Calculated properties

ordered Cd0.5Zn0.5S0.75Se0.25 [No. 8], Cd-site Al (next to 4 S), substitution level 1/8; PBEsol; unit-cell edge length a: 14.81 angstrom; unit-cell parameter b: 3.990 angstrom; lattice constant c: 6.900 angstrom; average nearest-neighbor distance at the 4-coordinate dopant site: 2.302 angstrom; relative change in volume per atom: -0.407 %
2H-tantalum disulfide; PBE+D3(BJ); unit-cell edge length a: 3.301 angstrom; lattice constant c: 12.02 angstrom; density ρ: 7.173 g/cm^3; average nearest-neighbor distance ⟨dNN⟩: 2.468 angstrom; mean interlayer spacing ⟨d⟩: 6.011 angstrom [observed: a = 3.34 Å (2H), density 6.86 g/cm³ (hexagonal)]
Hf4C3N [No. 221], C-site O, substitution level 1/12; LDA; unit-cell edge length a: 4.545 angstrom; average nearest-neighbor distance at the 6-coordinate dopant site: 2.329 angstrom; relative change in volume per atom: -0.349 %
paraelectric antimony sulfoiodide; r²SCAN+D3(BJ); unit-cell edge length a: 8.643 angstrom; unit-cell parameter b: 4.080 angstrom; lattice constant c: 10.25 angstrom [observed: a = 8.49, b = 4.16, c = 10.1 Å (diffraction, on the paper's own axes)]
NaLaOSe [R3m], As substituting for Se, 1 in 13; PBE; unit-cell edge length a: 4.002 angstrom; lattice constant c: 19.61 angstrom; average nearest-neighbor distance at the 6-coordinate dopant site: 2.948 angstrom; relative change in volume per atom: 0.213 %
FeAs2 [Pnnm], Mn substituting for Fe, 1 in 8; PBEsol; unit-cell edge length a: 5.259 angstrom; unit-cell parameter b: 5.929 angstrom; lattice constant c: 2.838 angstrom; average nearest-neighbor distance at the 6-coordinate dopant site: 2.366 angstrom; relative change in volume per atom: 0.587 %
ScInN2 [R-3m], under +2% of biaxial strain in the (0001) plane ({111} on the underlying cubic axes); PBE; unit-cell edge length a: 3.351 angstrom; lattice constant c: 15.56 angstrom
Zn6S5Se [P3m1], Sb substituting for S (site 3 of 5), 1 in 20; PBE; unit-cell edge length a: 3.898 angstrom; lattice constant c: 19.25 angstrom; average nearest-neighbor distance at the 4-coordinate dopant site: 2.571 angstrom; relative change in volume per atom: 1.892 %